HSE06 gives rh-In2O3 (11-20) (film 8.3 angstroms in thickness) an E_surf of 1.36 J m⁻². LDA predicts that trigonal Sn5Te7 [P-3m1, no. 164] has a density of states N(E) averaged over approximately EF ± 0.4 eV of 0.501 states/eV per atom, a G_Hill of 9.54 GPa, a modulus of elasticity (Hill average) of 26.71 GPa, a single-crystal elastic constant C11 of 63.79 GPa, a single-crystal elastic constant C12 of 37.46 GPa and a single-crystal elastic constant C13 of 39.64 GPa. AM05 predicts that the point defect O_i^{0} in trigonal SrRh2O6 [P-31m, no. 162] (supercell size: 27 atoms) has a density of states N(E) averaged over approximately EF ± 0.4 eV of 0.696 states/eV per atom, a spin polarization P close to the Fermi level of -1.89 %, a total magnetization of the cell of 7.584 μ_B and a largest local spin magnetic moment μ_spin of 0.873 μ_B. BLYP gives monoclinic Zr2NiCu (010) [P2_1/m, no. 11] (film 8.3 angstroms in thickness) a work function of 3.07 eV. PBEsol predicts that tetragonal Ag2TeI4 [I4/m, no. 87] has a hole conductivity effective mass (directional harmonic mean) of 1.083 mₑ, a G_Hill of 7.18 GPa, a modulus of elasticity (Hill average) of 17.85 GPa, a single-crystal elastic constant C11 of 22.52 GPa and a single-crystal elastic constant C12 of 3.01 GPa. r2SCAN gives tetragonal Zr2RuZn (110) [P4/mmm, no. 123] (film 6.9 angstroms in thickness) an E_surf of 1.80 J m⁻². HSE06 gives the (11-20) surface of ZnHfN2 [R-3m] (6.6 Å film) a calculated Eg of 2.85 eV. LAK predicts that the point defect Sr_Ba (6-fold site) in rhombohedral Ba3SeO6 [R-3, no. 148] (1 in every 9 substituted) (remark: doubtful: it includes the strain energy of another functional's geometry) has an energy of substitution of -0.79 eV. PBEsol gives the point defect Pd_Ni (site 1 of 5) in tetragonal CrFeNi14 [P4/mmm, no. 123] (1 in every 28 substituted) an energy of substitution of 0.26 eV. HISS gives tetragonal SrMg4 (110) [I4/m, no. 87] (film 20.3 angstroms in thickness) a density of states N(E) averaged over approximately EF ± 0.2 eV of 0.529 states/eV per atom. PBEsol predicts that the point defect V_Ag^{0} (site 1 of 2) in monoclinic AgS2 [P2/c, no. 13] (Ag-rich environment, 24 atoms per supercell) has a formation energy E_f of 1.36 eV. PET-OMat-S (machine-learned potential) gives Y4P3Bi [Pm-3m] a VRH Poisson's ratio of 0.229, a vL (polycrystal) of 4.952 km s⁻¹, a S-wave velocity of the polycrystalline material of 2.935 km s⁻¹ and a θD from the mean sound velocity of 330.4 K. SevenNet-l3i5 (machine-learned potential) predicts that tetragonal NaAlSe2 [I4/mcm, no. 140] has a mean atomic volume of 23.5 Å^3/atom. Experimentally, NaAlSe2 (C2/c) has a volume of 24.88 Å³/atom (diffraction). r2SCAN predicts that Al6PAs3Sb2 [P3m1] has a cell parameter a of 4.094 Å and a lattice parameter c of 20.28 Å. r2SCAN+D3(BJ) predicts that tetragonal SrMgAgSn2 (100) [I-4m2, no. 119] (film 13.8 angstroms in thickness) has a work function of 3.59 eV. PBEsol predicts that Fe substituting for Mg in MgLa2GeO6 [R-3] (1 in 4) has an energy of substitution of 4.27 eV. r2SCAN gives the point defect Ag_Ni in trigonal IrCoNiAl3 [P3m1, no. 156] (1 in every 6 substituted) a density of states N(E) averaged over approximately EF ± 0.4 eV of 0.258 states/eV per atom, a spin polarization P close to the Fermi level of 23.74 %, a total magnetization of the cell of 9.111 μ_B and a largest local spin magnetic moment μ_spin of 1.262 μ_B. r2SCAN predicts that monoclinic GaAl4P2Sb3 [Cm, no. 8] has a formation energy from the elements of -0.40 eV atom⁻¹. LDA predicts that the point defect Br_Te (site 2 of 4) in monoclinic Cd4ZnSTe4 [Cm, no. 8] (1 in every 12 substituted) (remark: doubtful) has an energy of substitution of 0.09 eV. rev-vdW-DF2 gives cubic AgAuPdSn (110) [F-43m, no. 216] (film 18.4 angstroms in thickness) a density of states N(E) averaged over approximately EF ± 0.2 eV of 0.377 states/eV per atom. PBEsol predicts that the point defect V_In^{0} in tetragonal InGa3N4 [P-4m2, no. 115] (supercell size: 32 atoms) (remark: doubtful: the moment doesn't fit the electron count, so bands are partly filled on this k-mesh) has a total magnetization of the cell of 2.896 μ_B and a largest local spin magnetic moment μ_spin of 0.509 μ_B. r2SCAN+rVV10 gives the point defect Zn_Cu in cubic LaCu4Ga [F-43m, no. 216] (1 in every 16 substituted) a calculated HOMO-LUMO gap of 0.000 eV. PBEsol gives monoclinic ZrMo2O8 [C2/c, no. 15] a calculated largest Eg near the Fermi energy of 2.945 eV and a calculated HOMO-LUMO gap of 2.945 eV. r2SCAN gives orthorhombic VWB4 [Pmmm, no. 47] a mean atomic volume of 8.3 Å^3/atom.